First-principles data

Compound, Symmetry, Case, Functional, Remark, Result, measured
Sr2FeVO6, P4/mmm, -, DFT (PBE), -, density of states N(E) averaged over approximately EF ± 0.2 eV 0.271 states/eV per atom; spin polarisation in the vicinity of the Fermi level -33.50 %; max. atomic spin moment ms 2.679 μ_B, -
cubic SrTaO3, "Pm-3m, #221", using the BaTaO3 cell parameters, DFT (PBEsol), -, calculated band gap 0.00 eV, -
tetragonal Ba2ZrPbO6, "P4/mmm, #123", (001) plane strained biaxially by -1.2%, HSE06@PBE, -, calculated Eg (direct) 2.393 eV, -
monoclinic InAl5P6, "Cm, #8", -, PET-OMAD-S (machine-learned potential), -, bulk modulus B0 80 GPa, -
CaAl2Si2-type BaCd2As2, -, -, HSE06@PBE, -, calculated band gap 0.70 eV, "band gap = 0.4 eV (CaAl2Si2-type trigonal, ceramic, four-probe electrical resistivity versus temperature)"
rhombohedral Fe6PdSn4, "R-3m, #166", -, DFT (PBEsol), -, volume per atom 15.0 Å³ per atom, -
fluorite ZrO2, -, P = 16 GPa, DFT-LDA, without LO-TO splitting, ω_max(Γ) 636 cm^-1, "ZrO2 (monoclinic, P21/c) at ambient pressure: highest zone-centre phonon = 757 cm⁻¹ (highest Raman-active mode, Raman spectroscopy)"
hexagonal W3MoS8, "P-6m2, #187", "under uniaxial strain of +1% in the [1-100] direction, other dimensions fixed", GFN1-xTB (tight binding), without LO-TO splitting, ω_max(Γ) 447 cm^-1, -